First-principles data

Task: estimate the DFT-HSE06 result for tetragonal Mg2CdZn2S5 (#119).
Answer: calculated band-gap energy 3.25 eV

Q: What does DFT-HSE06 give for rhombohedral BeCdZn2O4 (#160)?
A: The calculated band-gap energy is 1.91 eV.

Task: estimate the DFT-HSE06 result for trigonal AgTlGeF6 (#149).
Answer: calculated band-gap energy 5.08 eV

Task: estimate the DD-r2SCANH result for BeCN2 (I-4m2).
Answer: calculated band-gap energy 6.20 eV

Q: What does vdW-DF2 give for triclinic MnGeF6 (#2)?
A: The calculated band-gap energy is 1.75 eV.

Task: estimate the r2SCAN+rVV10 result for 2H-tungsten diselenide.
Answer: calculated band-gap energy 1.13 eV
Experimentally, WSe2 (P63/mmc) has a band gap of 1.2 eV (2H).

Q: What does AM05 give for orthorhombic MoPt2 (#71) (-3% uniaxial strain parallel to [010])?
A: The calculated band-gap energy is 0.00 eV.

Task: estimate the PBEsol+D3(BJ) result for rhombohedral KMg2Cd2Bi3 (#166).
Answer: calculated band-gap energy 0.00 eV

Q: What does DFT-HSE06 give for InGa4N5 (Imm2)?
A: The calculated band-gap energy is 2.18 eV.
When InGa4N5 (alloy, P63mc) is measured, the band gap is 2.66 eV (film, 45 nm, band-edge photoluminescence peak).

Q: What does PBEsol+DMFT give for orthorhombic SrNiIn3 (#42)?
A: The calculated band-gap energy is 0.00 eV.

Task: estimate the BLYP result for orthorhombic LaIrRh (#74).
Answer: calculated band-gap energy 0.00 eV

Q: What does DFT-HSE06 give for BaSr3Mg2As4 (Cm) (+1.5% uniaxial strain along [001])?
A: The calculated band-gap energy is 1.64 eV.

Task: estimate the DFT-HSE06 result for rhombohedral Mg2Cd3S4Se (#160).
Answer: calculated band-gap energy 2.12 eV

Task: estimate the DFT-HSE06 result for rhombohedral CdSnAsSb (#160) (+3% uniaxial strain parallel to [0001]).
Answer: calculated band-gap energy 0.00 eV

Task: estimate the r2SCAN+D4 result for orthorhombic CdZn2SSe2 (#44).
Answer: calculated band-gap energy 1.74 eV

Q: What does DFT-PBEsol give for trigonal ordered Cd0.5Hg0.5Se (#156) (superlattice with a 3 + 3 repeat)?
A: The calculated band-gap energy is 0.00 eV.

Q: What does evGW@r2SCAN give for monoclinic CsAu2Cl2I (#11)?
A: The calculated band-gap energy is 2.62 eV.

Q: What does DFT (LDA) give for trigonal In6As5N (#157) ((10-10) plane strained biaxially by +1%, remaining dimensions unchanged)?
A: The calculated band-gap energy is 0.00 eV.

Task: estimate the r2SCAN+D3(BJ) result for monoclinic Zr3S3Se2Te (#8).
Answer: calculated band-gap energy 0.21 eV

Task: estimate the DFT-HSE06 result for rhombohedral V4Cr (#166) (at 12 gigapascals).
Answer: calculated band-gap energy 0.00 eV

Task: estimate the DFT-r2SCAN result for HgCd3Te4 (Pmm2).
Answer: calculated band-gap energy 0.69 eV
As measured, Cd0.75Hg0.25Te (alloy, F-43m) has an optical gap of 1.03 eV (film, electrodeposited, annealed at 300 C, optical absorption).

Q: What does WC give for rhombohedral Sc2SiTe (#166) (under biaxial strain of +2% in the (10-10) plane)?
A: The calculated band-gap energy is 0.00 eV.

Q: What does DSH give for brownmillerite Sr2In2O5 (Ima2) (-0.8% uniaxial strain along [100])?
A: The calculated band-gap energy is 3.63 eV.

Q: What does DFT-PBEsol give for orthorhombic GeSi2 (#74) (at 2 gigapascals)?
A: The calculated band-gap energy is 0.33 eV.